Computed values

C15 Co2Ti (-3% uniaxial strain along [001]) was studied in SevenNet-0 (machine-learned potential), where its E(ε) − E(0) equals 4.045 meV per atom and its axial stress under uniaxial loading (tensile positive) equals -3.555 GPa. Within r²SCAN, Ta3WC4 [C2/m] (C2/m order with 46% unlike pairs) is found to have a volume of 11 Å3/atom. When Bi2S3 (Pnma) is measured, the static permittivity is 100 (single crystal). Bi2S3 [R-3m] was studied in PBE+D3(BJ) (remark: doubtful), where its ε(0) equals 52. aluminum tantalate (AlTaO4) [P2/c] was studied in GGA-PBE (remark: doubtful: it includes the strain energy of another functional's geometry), where its E_form equals -2.9 eV atom⁻¹. VNb4C5 [R-3m] (+1% biaxial strain in the (11-20) plane) was studied in r²SCAN, where its DOS within ~0.2 eV of EF equals 0.411 states/eV per atom. Within MACE-MPA-0 (machine-learned potential), VReS3Te [Pmn21] (remark: doubtful: it includes the strain energy of another functional's geometry) is found to have an E_form of -0.5 eV atom⁻¹. Within GGA-PBEsol, a two-dimensional (2D) nanosheet of Sb2SeTe2 is found to have an electron effective mass m* of 0.10 m_0. ordered Ba0.5Sr0.5TiO3 [P4mm] was studied in GGA-PBE (remark: without LO-TO splitting), where its highest Γ-point phonon frequency equals 767 cm⁻¹. ReW3S2Se6 [Pm] (+0.5% biaxial strain in the (001) plane) was studied in PBE+D3(BJ), where its longest center-to-vertex distance in the S coordination polyhedron equals 2.422 Å and its (001) out-of-plane strain equals -0.278 %. Within LDA, ordered Ge0.125Si0.875 [R3m] (-3% biaxial strain in the (0001) plane) is found to have a lattice parameter a of 3.730 Å, a c-axis length of 38.17 Å, a density of 2.917 g/cm^3, a mean NN distance of 2.309 Å, a distance from germanium to the closest atom in its first coordination shell of 2.322 Å and a longest center-to-vertex distance in the Ge coordination polyhedron of 2.376 Å. Within GGA-PBEsol, Sn2ZnGeO4 [Cm] (remark: doubtful: it includes the strain energy of another functional's geometry) is found to have an E_form of -1.1 eV atom⁻¹. When FeAs (Pnma) at ambient pressure is measured, the volume is 13.82 Å³/atom (diffraction). MnP-type iron arsenide [Pnma] (at 5 GPa) was studied in GGA-PBE, where its volume equals 13 Å3/atom. Within r²SCAN, a two-dimensional (2D) nanosheet of Ga3P2N is found to have a harmonic mean of the directional hole effective masses of 0.675 m_0. Within GGA-PBEsol, SnWO5 [Pm] (+3.6% uniaxial strain along [001], other dimensions held) is found to have a mean NN distance of 1.901 Å, a distance from oxygen to the closest atom in its first coordination shell of 1.799 Å and a longest center-to-vertex distance in the O coordination polyhedron of 2.204 Å. NiCu4La [Cmmm] (-2% biaxial strain in the (001) plane) was studied in revPBE, where its DOS within ~0.2 eV of EF equals 0.534 states/eV per atom. AgCu3Co2Sb2 [R3m] was studied in GGA-PBEsol, where its E_form equals 0.2 eV atom⁻¹.